{"formula": "SrAu2ZnGa", "sg": "I-4m2", "xc": "optB86b-vdW", "volume [Å³/atom]": 21.6}
{"formula": "Ca2Mg2Au4AlGa", "sg": "C222", "case": "(010) biaxial strain, ε = -4.5%", "xc": "DFT (PBEsol)", "volume [Å³/atom]": 19.8}
{"formula": "ZrSnS2Te2", "sg": "P3m1", "xc": "HSE06+D3(BJ)", "volume [Å³/atom]": 25.3}
{"formula": "TaCr2", "sg": "I4_1/amd", "measured": "TaCr2 (P63/mmc): volume 14.11 Å³/atom (diffraction)", "xc": "hybrid DFT (HSE06)", "volume [Å³/atom]": 13.5}
{"formula": "2H-WSe2", "sg": "P63/mmc", "case": "at 1.5 GPa", "measured": "WSe2 (P63/mmc) at ambient pressure: volume 20.26 Å³/atom (diffraction)", "xc": "DFT (LDA)", "volume [Å³/atom]": 18.9}
{"formula": "NaH2N", "sg": "P-42_1m", "case": "(001) biaxial strain, ε = -1.5%", "measured": "unstrained NaH2N (Fddd): volume 11.79 Å³/atom (diffraction)", "xc": "rVV10", "volume [Å³/atom]": 9.6}
{"formula": "CsRbCa2As2", "sg": "P4mm", "xc": "hybrid DFT (HSE06)", "volume [Å³/atom]": 36.4}
{"formula": "Cu3AsTe2Se2", "sg": "C2", "xc": "r2SCAN+D3(BJ)-ATM", "volume [Å³/atom]": 23.5}
{"formula": "HfTiIr2Au2Ga2", "sg": "P-4m2", "xc": "DFT (r2SCAN)", "volume [Å³/atom]": 16.0}
{"formula": "Cs2Pb2O3", "sg": "R-3m", "xc": "GAM", "volume [Å³/atom]": 30.2}
{"formula": "WC-type molybdenum mononitride", "measured": "MoN (P63mc): volume 10.01 Å³/atom (diffraction)", "xc": "DFT (PBEsol)", "volume [Å³/atom]": 9.9}
{"formula": "tetragonal barium metaplumbate", "measured": "BaPbO3 (C2/m): volume 15.47 Å³/atom (diffraction)", "xc": "r2SCAN+rVV10", "volume [Å³/atom]": 15.6}
{"formula": "rhombohedral BaTiO3", "sg": "R3m", "case": "+2.25% uniaxial strain along [11-20]", "measured": "unstrained BaTiO3 (R3m): volume 12.84 Å³/atom (diffraction)", "xc": "DFT (r2SCAN)", "volume [Å³/atom]": 13.2}
{"formula": "TaVCrRu", "sg": "P4mm", "xc": "hybrid DFT (HSE06)", "volume [Å³/atom]": 13.8}
{"formula": "Sc4Au3", "sg": "R-3m", "xc": "r2SCAN+SOC", "volume [Å³/atom]": 21.2}
{"formula": "Rb4MgP2", "sg": "R-3m", "xc": "hybrid DFT (HSE06)", "volume [Å³/atom]": 41.3}